First-principles data

[PBEsol] Li2CaAg2Sb2 (R-3m): volume per atom = 21.0 Å3/atom
[r2SCAN] Ta2O5 (Pnma): volume per atom = 14.0 Å3/atom; vs measured: Ta2O5 (Pmmm): volume = 12.73 Å³/atom (diffraction)
[PBEsol] KFeS₃ (R3̄m): volume per atom = 20.8 Å3/atom
[B1WC] copper(I) tetrabromoaluminate (I4̄): volume per atom = 29.1 Å3/atom; vs measured: CuAlBr4 (P-42c): volume = 29.04 Å³/atom (293 K, diffraction)
[r2SCAN] Sr₄Sn₃O₁₀ (I4/mmm): volume per atom = 14.0 Å3/atom
[HSE06] MnGe (P6/mmm), no spin: volume per atom = 14.1 Å3/atom
[rev-vdW-DF2] SnGe₂SSe₅ (Cm): volume per atom = 23.7 Å3/atom
[PBEsol] Li₃AuCl₄ (R3m): volume per atom = 21.1 Å3/atom
[PBEsol] Mg₂Ga₆N (Fm3̄m): volume per atom = 17.5 Å3/atom
[r2SCAN] ordered Sn₀.₂Si₀.₈ (Imm2): volume per atom = 22.7 Å3/atom
[r2SCAN+SOC] RbAu₂PSe₄ (I222), +2.25% biaxial strain in the (001) plane: volume per atom = 30.5 Å3/atom
[r2SCAN+D3(BJ)] niobium diselenide (P6₃/mmc), -1% biaxial strain in the (0001) plane: volume per atom = 21.3 Å3/atom; vs measured: unstrained NbSe2 (P-6m2): volume = 22.24 Å³/atom (diffraction)